Sr2CdZnO2S2 in P3m1 | HSE06+BSE | refractive index at 589 nm with excitons 2.403
TiCoSi in Pnma, -1% uniaxial deformation along [100] | r²SCAN | longest distance from Ti to its first shell of neighbours 3.235 Å | mean transverse strain 0.242 %
Zr2AuNiCu2In2 in P-4m2 | PBEsol | density of states within about 0.2 eV of the Fermi level 0.234 states/eV per atom
MgMoO4 in C2/c | r2SCAN+rVV10 | formation energy -2.5 eV/atom; vs expt.: MgMoO4 (C2/m): formation enthalpy = -1400.1 kJ/mol (298 K)
Hf6SnSi in Pm-3, on the lattice of Hf6WSi | MS-PBEl | density of states within about 0.2 eV of the Fermi level 1.109 states/eV per atom
Ni4Zn3 in I4/mmm | PET-OMat-S (machine-learned potential) | volume 12 Å³/atom
Ba5Bi2OSe in P4/mmm | MACE-MPA-0 (machine-learned potential) | lowest optical phonon at the zone centre (negative if imaginary) -43.09 cm⁻¹
Ba2YZrO6 in C2/m, external pressure of 5 GPa | LDA | computed band gap 0.0 eV
LiZrRhSi in F-43m | LDA | formation energy -0.9 eV/atom
YGa2Sb in P4/mmm | PBEsol | volume 21 Å³/atom
Mg2Cd2ZnTe5 in R3m | r²SCAN | volume 27 Å³/atom
C15 NbCr2, -1% uniaxial deformation along [110] | TM | density of states within about 0.2 eV of the Fermi level 1.090 states/eV per atom
SnGe in P63mc | SCAN | volume 29 Å³/atom
CuAsN2 in P1 | PBEsol+DMFT | computed band gap 0.0 eV
ZnSnS3 in R-3 | r2SCAN+D3(BJ) | lattice constant a 6.358 Å | lattice constant c 18.17 Å | density 4.391 g/cm³ | mean distance to the nearest neighbour 2.321 Å
wurtzite ZnTe in P63mc, +3% biaxial strain in the (11-20) plane | PBEsol | computed band gap 0.9 eV; vs expt.: ZnTe (P63mc): band gap = 2.3 eV (nanostructure, micro-photoluminescence of single nanowires at room temperature)
AgInSiSe4 in I-4 | MS2 | volume 26 Å³/atom
C5H3I2N in Fmm2, external pressure of 3 GPa | r2SCAN+D3(BJ) | volume 14 Å³/atom; vs expt.: C5H3I2N (Fmm2) at ambient pressure: volume = 16.30 Å³/atom (148 K, diffraction)
LaF3 in P63/mmc, +1% uniaxial deformation along [0001] | MACE-MPA-0 (machine-learned potential) | energy relative to the unstrained cell 0.909 meV/atom | uniaxial stress, positive in tension 2.045 GPa
Sb2Te3 in R-3c | r2SCANh | volume 36 Å³/atom; vs expt.: Sb2Te3 (R-3m): volume = 31.97 Å³/atom (302 K, diffraction)
Sn3ZnS4 in R-3m | HSE06 | formation energy -0.4 eV/atom
PdAu3Sn6 in P3m1, -1.6% biaxial strain parallel to (0001) | r2SCAN+rVV10 (remark: doubtful: the average over energy may be far from the value at the Fermi level itself, and can even change the other way) | density of states within about 0.2 eV of the Fermi level 0.403 states/eV per atom
ScTiSnN in P-3m1 | HSE06 | formation energy -1.2 eV/atom
Ni3Pt4Cu in P4/mmm | optB88-vdW | net magnetic moment 0.4 μB/atom